Calculated properties

ZrI3 (space group P63/mcm)
functional: optB88-vdW//rev-vdW-DF2
remark: not checked against measurements; has imaginary modes
ΔE_f (from solid Zr and I₂ gas): -1.34 eV/atom

orthorhombic W₃O₈ (tungsten oxide) (space group Pbam, #55)
functional: rev-vdW-DF2
remark: not checked against measurements
ΔE_f: -2.24 eV/atom
measured: W3O8 (monoclinic): formation enthalpy = -2274 kJ/mol (298 K)

tetragonal hafnium dihydride
functional: optB88-vdW//rev-vdW-DF2
remark: not checked against measurements
ΔE_f: -0.50 eV/atom
measured: formation enthalpy = -142 kJ/mol (H2 reaction calorimetry at 334 K)

tetragonal Zr-Al compound Zr₅Al₃ (space group I4/mcm, #140)
functional: r2SCAN+rVV10//rev-vdW-DF2
remark: a lower electronic state may exist
ΔE_f: -0.44 eV/atom
measured: formation enthalpy = -384 kJ/mol (Knudsen effusion)